r²SCAN+D4 run on C2N2S2Se (Pnma) finished: volume = 19.4 Å³/atom [measured: volume 20.39 Å³/atom (diffraction)]
HSE06+D3 run on CH4N2S (P21/c) finished: volume = 11.9 Å³/atom [measured: volume 11.88 Å³/atom (diffraction)]
PET-OMat-S (machine-learned potential) run on Mg2Zn5O7 (Imm2) finished: volume = 12.3 Å³/atom
GGA-PBEsol run on Ir2NiCuAl6 (Amm2), at 2.5 GPa finished: volume = 13.3 Å³/atom
rVV10 run on C2H5F6N2Bi (P21/c) finished: volume = 11.5 Å³/atom
GGA-PBEsol run on NaFeS2 (I-42d) finished: volume = 22.0 Å³/atom [measured: NaFeS2 (I222): volume 22.84 Å³/atom (diffraction)]
SevenNet-l3i5 (machine-learned potential) run on VPt3Zn2 (P4/mmm), -0.8% biaxial strain in the (001) plane finished: volume = 14.5 Å³/atom
DFT-LDA run on MnTiF6 (Fm-3m) finished: volume = 14.7 Å³/atom
r2SCAN meta-GGA run on TlPbGeO3F (P-6m2), at 5 GPa finished: volume = 18.2 Å³/atom
MACE-MPA-0 (machine-learned potential) run on Sr2CuP2O8 (C2/m) finished: volume = 14.8 Å³/atom
MACE-MPA-0 (machine-learned potential) run on Ba2TaPbO6 (P4/mmm) finished: volume = 16.2 Å³/atom
GGA-PBEsol run on W2ZnC (R-3m) finished: volume = 12.8 Å³/atom
r2SCAN meta-GGA run on Hf3SiC (Cmcm), -2.4% biaxial strain in the (001) plane finished: volume = 15.8 Å³/atom
r²SCAN+D3(BJ) run on CdGeTeO6 (P-31m), -1% biaxial strain in the (0001) plane finished: volume = 12.2 Å³/atom
N12 run on Mg4GeTeSe4 (I4/m) finished: volume = 21.4 Å³/atom
HSE06 hybrid DFT run on ScGaAl2N4 (P1) finished: volume = 11.6 Å³/atom
HSE06 hybrid DFT run on La4FeCuCo2Ge8 (Cm), at 5 GPa finished: volume = 18.5 Å³/atom
HSE06 hybrid DFT run on Ag2ScAlSTe3 (P1) finished: volume = 29.7 Å³/atom
GGA-PBEsol run on TiRuNiSi3 (Pm) finished: volume = 12.9 Å³/atom
optPBE-vdW run on Ta2NbSe4 (Pm) finished: volume = 22.2 Å³/atom
r²SCAN+D3(BJ) run on In3Al3Se2Te4 (Cm), -1% biaxial strain in the (001) plane finished: volume = 31.5 Å³/atom
GGA-PBEsol run on Mn4CoCu7Al4 (P-43m) finished: volume = 12.3 Å³/atom
r2SCAN meta-GGA run on Rb2SiH5F (I4mm) finished: volume = 15.2 Å³/atom
PET-MAD-S 1.6 (machine-learned potential) run on Ag4In4S6TeSe (P1) finished: volume = 25.9 Å³/atom